compound, space group, system, theory, calculated widest gap near the Fermi level [eV], calculated gap between filled and empty levels [eV], measured
Zr3HfO8, Amm2, "neutral O vacancy (site 2 of 6), 24-atom cell", HSE06, 3.293, 2.019, -
gallium aluminum oxide (Ga3AlO6), R3, "Ge dopant on a Ga site (Ge_Ga) (site 1 of 3), on 1 of 12 sublattice sites", AM05, 2.827, 0.000, "Al0.5Ga1.5O3 (alloy, monoclinic beta, C2/m): band gap 5.15 eV (film, XPS energy loss onset)"
Pb2AlNbO6, P4/mmm, -, HSE06, 1.762, 1.762, -
SiGe3N4O2, P1, -, HSE06@PBE, 4.805, 4.805, -
SnSi3C4, P-43m, "neutral Sn-on-Si antisite, 64-atom cell", HSE06@PBE, 2.459, 2.459, -
hafnium zirconium oxide (Hf3ZrO8), I-42m, -, HSE06@PBE, 6.381, 6.381, -
Ge2Si, P3m1, -, HSE06, 1.095, 1.095, -
tungsten molybdenum sulfide (WMoS4), P-6m2, -, PBE, 0.911, 0.911, "WMoS4 (alloy, P63/mmc): band gap 1.4 eV (photoluminescence at ambient conditions)"